Simulation summary

Within HSE06, AlCu2BSe4 (I-4, No. 82) is found to have a computed Eg^dir of 2.65 eV.
CdBeS2 (Pna21) was studied in PBEsol, where its computed Eg^dir equals 2.52 eV.
Within r2SCAN, Ca2(O2)Cl2 (C2/m) is found to have a computed Eg^dir of 3.73 eV.
In the lab, Al2Sr2SiO7 (tetragonal, P-421m) shows an optical gap of 5.72 eV (powder, host absorption edge, undoped, diffuse reflectance). Within r2SCAN, Al2Sr2SiO7 (Cmm2, No. 35) is found to have a computed Eg^dir of 4.94 eV.
Al6Ca2O11 (Pnnm, No. 58) was studied in PBE0, where its computed Eg^dir equals 6.76 eV, its density equals 3.21 g/cm^3 and its E_hull (compound itself excluded from the hull) equals 19 meV per atom.
Within r²SCAN+U, CaVP2O7 (P-1) is found to have a computed Eg^dir of 3.31 eV.
Within HSE06, Bi2Si3O9 (P63/m, No. 176) is found to have a computed Eg^dir of 5.03 eV.
When MgNb2O6 (Pbcn) is measured, the optical gap is 4.2 eV (single crystal, 15 K, optical absorption edge). Within HSE06, columbite-type magnesium metaniobate is found to have a computed Eg^dir of 5.20 eV and a computed Eg (with SOC) of 5.20 eV.